| Formula | Symmetry | System | Method | Remark | Result | experiment |
|---|---|---|---|---|---|---|
| LuF3 | P-3m1 | +4.5% shear strain between [1-100] and [11-20] | DFT-PBEsol | without LO-TO splitting | highest Γ-point phonon frequency 463 cm-1 | unstrained LuF3 (Pnma): highest zone-centre phonon = 528 cm⁻¹ (295 K, polarized Raman) |
| Cd3SSe2 | R3, rhombohedral | +1% biaxial strain parallel to (0001) | PBE+D3(BJ) | - | directionally averaged hole effective mass (harmonic mean) 0.212 mₑ | - |